Calculated properties

## LaIr2Si2 (space group P4/nmm)
r²SCAN results
length of lattice vector a: 4.202 Å
unit-cell parameter c: 9.973 Å
measured: a = 4.187, c = 9.938 Å (powder XRD)

## TiO2:Al (rutile, 2 Al_Ti + 1 V_O in 8 f.u.), lowest arrangement found, (001) film at +2% biaxial strain, space group Cm, the ideal rutile cell's axes a ≤ b
r²SCAN+rVV10 results
remark: not checked against measurements
length of lattice vector a: 4.625 Å
unit-cell dimension b: 4.625 Å
unit cell parameter c: 2.919 Å
V per formula unit: 31.20 Å³
maximum deviation of the cell angles from 90°: 1.7 degrees

## w-Al0.75Sc0.25N:Ga with Ga at 16.7% of cation sites, (0001) film at 0% biaxial strain, one quasi-random Al28Sc12Ga8N48 cell
DFT-LDA results
remark: not checked against measurements
unit-cell dimension a: 3.207 Å
c lattice parameter: 5.001 Å

## w-AlN:Lu with Lu at 33.3% of cation sites, (0001) film at +1% biaxial strain, one quasi-random Al32Lu16N48 cell
r²SCAN results
remark: not checked against measurements
unit-cell dimension a: 3.349 Å
c lattice parameter: 5.068 Å

## TiO2:Y (rutile, 2 Y_Ti + 1 V_O in 8 f.u.), lowest arrangement found, (110) film at 0% biaxial strain, space group Imm2, the ideal rutile cell's axes a ≤ b
DFT-LDA results
remark: not checked against measurements; for one orientation of the dopants
length of lattice vector a: 4.704 Å
unit-cell dimension b: 4.704 Å
unit cell parameter c: 3.105 Å
V per formula unit: 34.18 Å³
maximum deviation of the cell angles from 90°: 5.9 degrees

## w-AlN:In with In at 16.7% of cation sites, (0001) film at +3% biaxial strain, one quasi-random Al40In8N48 cell
DFT-LDA results
remark: not checked against measurements
unit-cell dimension a: 3.248 Å
c lattice parameter: 4.972 Å

## ditungsten carbide (W2C) (space group P-31m)
r²SCAN results
length of lattice vector a: 5.226 Å
unit-cell parameter c: 4.745 Å
E_f (against diamond): -0.03 eV per atom
measured: a = 5.19, c = 4.724 Å (ε-Fe2N type, powder, neutron diffraction)

## a random hcp Ru0.833Ir0.167 alloy
r²SCAN results
a-axis length: 2.711 Å
lattice constant c: 4.279 Å
mean nearest-neighbour Ir-Ir distance: 2.700 Å
mean Ir-Ru bond distance: 2.686 Å
mean nearest-neighbour Ru-Ru distance: 2.678 Å